ReSeTe in R3m | DFT-PBEsol | DOS within ~0.2 eV of EF: 0.758 states/eV per atom | Fermi-surface average of vF: 3.298 10⁵ m/s
3R-CaGe2 in R-3m | DFT-PBEsol | DOS within ~0.2 eV of EF: 0.182 states/eV per atom | Fermi-surface average of vF: 4.603 10⁵ m/s | E − E(P63mc): -1.45 meV per atom
SiC in P63/mmc | DFT (r2SCAN) | DOS within ~0.2 eV of EF: 0.104 states/eV per atom
Ti3PtSi4 (titanium platinum silicide) in Pm, -4.5% uniaxial deformation along [001] | SCAN | DOS within ~0.2 eV of EF: 0.575 states/eV per atom
intermetallic La2Co3 in Cmce | DFT (LDA) | DOS within ~0.2 eV of EF: 0.988 states/eV per atom | spin polarisation near the Fermi level: -31.39 % | maximum atom-resolved spin moment: 0.895 μ_B [lab value: ordered moment 0.35 μB (powder, for Co, neutron diffraction)]
ordered ZrS0.5SeTe0.5 in Cm | DFT (LDA) (remark: doubtful) | DOS within ~0.2 eV of EF: 0.138 states/eV per atom
intermetallic Ag2In3 in C2/m | DFT (r2SCAN) (remark: doubtful: the k-mesh, or the interpolation on it, may be too coarse) | DOS within ~0.2 eV of EF: 0.335 states/eV per atom
NiSi2 in Fm-3m | DFT (LDA) | DOS within ~0.2 eV of EF: 0.301 states/eV per atom | Fermi-surface average of vF: 6.972 10⁵ m/s
In2NP in P-3m1 | DFT (LDA) | DOS within ~0.2 eV of EF: 0.410 states/eV per atom | Fermi-surface average of vF: 6.697 10⁵ m/s
NbMoO5 (niobium molybdenum oxide) in Amm2 | vdW-DF-C09 | DOS within ~0.2 eV of EF: 0.342 states/eV per atom | spin polarisation near the Fermi level: -1.39 % | maximum atom-resolved spin moment: 0.250 μ_B
Au2GaSb in Pmn21, on the lattice of Pt2GaSb | DFT-PBEsol | DOS within ~0.2 eV of EF: 0.376 states/eV per atom
SrPbCuO3 (strontium lead copper oxide) in Imm2 | DFT (r2SCAN) | DOS within ~0.2 eV of EF: 0.121 states/eV per atom
VSnSe4 (vanadium tin selenide), isolated sheet, lattice parameters set to TaSnSe4 values | DFT-PBE | DOS within ~0.2 eV of EF: 0.512 states/eV per atom
HfZr4CN4 in R-3m, (11-20) biaxial strain, ε = +2% | DFT (LDA) | DOS within ~0.2 eV of EF: 0.302 states/eV per atom | strain-induced change in total energy: 15.18 meV per atom | direction-averaged in-plane stress σip (positive for tension): 10.31 GPa
intermetallic Fe2RuPd in Pmmm | DFT-PBE | DOS within ~0.2 eV of EF: 1.140 states/eV per atom | Fermi-surface average of vF: 2.754 10⁵ m/s | spin polarisation near the Fermi level: -4.48 % | maximum atom-resolved spin moment: 2.433 μ_B
WMoSi4 in C2/m, +1.5% shear strain between [001] and [010] | DFT-PBE | DOS within ~0.2 eV of EF: 0.088 states/eV per atom | strain-induced change in total energy: 1.937 meV per atom | τ: 2.978 GPa
intermetallic ScMoGa2 in Pmm2 | DFT-PBE | DOS within ~0.2 eV of EF: 0.696 states/eV per atom | Fermi-surface average of vF: 3.152 10⁵ m/s
HfZrCu2Si4 in P4mm, +1% biaxial strain in the (001) plane | DFT-PBEsol | DOS within ~0.2 eV of EF: 0.403 states/eV per atom
intermetallic LiRhPtBi in F-43m, under an applied pressure of 3 GPa | WC (remark: doubtful: the average over energy may be far from the value at the Fermi level itself, and can even change the other way) | DOS within ~0.2 eV of EF: 0.874 states/eV per atom
In3Ga2N3As2 in Imm2 | DFT-PBEsol | DOS within ~0.2 eV of EF: 0.127 states/eV per atom
WTiS2Se2 in P3m1, at 1.5 GPa | vdW-DF-cx | DOS within ~0.2 eV of EF: 0.311 states/eV per atom
Zr4CdSnC2 in P-6m2 | DFT (LDA) | DOS within ~0.2 eV of EF: 0.488 states/eV per atom
ordered SnSe0.5Te1.5 in P3m1, lattice parameters set to Mo2SeTe3 values | PBE+D3(BJ) | DOS within ~0.2 eV of EF: 0.617 states/eV per atom
HgPtAs in P4/nmm, at 1.5 GPa | WC (remark: doubtful) | DOS within ~0.2 eV of EF: 0.461 states/eV per atom